Calculated properties

Compound & Space group & Case & Method & Remark & Result & experiment \\
\hline
tetragonal AgZn$_{2}$MnS$_{4}$ (silver zinc manganese sulfide) & I-42m & Al substitutional on Zn (Al$_{\mathrm{Zn}}$), sublattice concentration 1/8 & DFT-r2SCAN & - & density of states within about 0.4 eV of the Fermi energy 0.270 states/eV per atom; spin polarization P close to the Fermi level 94.83 %; total spin magnetic moment of the cell 17 μ_B; largest atomic spin magnetic moment 4.067 μ_B & - \\
orthorhombic Co-Ni compound CoNi & Pnma & - & AM05 & - & net magnetic moment μ 1.18 Bohr magnetons per atom & CoNi (alloy, Fm-3m): saturation moment per atom 1.235 μB (magnetic induction) \\
rhombohedral Zn$_{3}$In$_{2}$Se$_{6}$ (zinc indium selenide) & R3 & Br substitutional on Se (Br$_{\mathrm{Se}}$) (site 1 of 4), sublattice concentration 1/18 & DFT-r2SCAN & - & substitution energy E$_{sub}$ 1.15 eV & - \\
monoclinic Au-In compound Au$_{4}$In & C2/m & neutral Au vacancy (V$_{\mathrm{Au}}$), 30-atom cell, Au-rich growth conditions & DFT-HSE06 & doubtful: it includes the strain energy of another functional's geometry & defect formation energy 0.36 eV & - \\
HfTaV2S8 & P2/m & - & HLE17 & - & density of states within about 0.4 eV of the Fermi energy 0.484 states/eV per atom; spin polarization P close to the Fermi level 86.77 %; largest atomic spin magnetic moment 1.885 μ_B & - \\
monoclinic Ba$_{5}$SrO$_{6}$ (barium strontium oxide) & C2/m & - & DFT-HSE06 & - & calculated E$_{g}$ 3.46 eV & - \\
orthorhombic Ti-Nb-Al compound Ti$_{2}$NbAl$_{9}$ & Immm & neutral N interstitial defect (N$_{\mathrm{i}}$), 36-atom simulation cell, with respect to the elemental phases & DFT-r2SCAN & - & defect formation energy -0.61 eV & - \\
tetragonal Pd-Au-Bi compound Pd$_{3}$Au$_{4}$Bi & I4/mmm & neutral Pd vacancy (V$_{\mathrm{Pd}}$) (next to 8 Au and 4 Bi), 32-atom simulation cell & DFT-PBEsol & - & density of states within about 0.4 eV of the Fermi energy 0.486 states/eV per atom & - \\
tetragonal CuGa$_{2}$Te$_{4}$ (copper gallium telluride) & I-42m & (101) surface, d$_{slab}$ = 15.5 Å & DFT-HSE06 & doubtful: it includes the strain energy of another functional's geometry & specific surface energy 0.40 J m⁻² & - \\
KCoCl$_{3}$ (potassium cobalt chloride) & - & thin (10-10)-oriented layer, ≈12-Å-thick layer with the outermost K substituted by Rb, indices in the ordered crystal's lattice basis & HISS & - & net magnetic moment μ 0.60 Bohr magnetons per atom & - \\
(100)-oriented orthorhombic Zr-Al compound Zr$_{2}$Al$_{3}$ surface & Fdd2 & d$_{slab}$ = 4.8 Å & DFT-HSE06 & - & work function 3.88 eV & - \\
MnPt8 & I4/mmm & Ni substituting for Pt (next to 1 Mn and 11 Pt), 1 in 24 & r2SCAN+rVV10 & - & density of states within about 0.4 eV of the Fermi energy 1.004 states/eV per atom; spin polarization P close to the Fermi level 9.56 %; largest atomic spin magnetic moment 4.102 μ_B & - \\
orthorhombic Pd-Ni-Au-In compound PdNiAuIn & Pmmm & neutral Ni-on-In antisite defect (Ni$_{\mathrm{In}}$), 32-atom simulation cell, with respect to the elemental phases & SevenNet-l3i5 (machine-learned potential) & - & defect formation energy 1.42 eV & - \\
monoclinic Tl$_{2}$HfBr$_{2}$I$_{4}$ & C2/m & - & DFT-r2SCAN & - & cell volume per atom 38.4 A^3/atom & - \\
tetragonal Sc-Pd-Ga compound Sc$_{4}$PdGa$_{3}$ & P4/mmm & - & DFT-PBEsol & - & formation energy -0.72 eV per atom & - \\
(001)-oriented tetragonal Co-Ni compound CoNi$_{4}$ surface & I4/m & d$_{slab}$ = 6.9 Å & DFT-PBEsol & - & specific surface energy 2.72 J m⁻² & - \\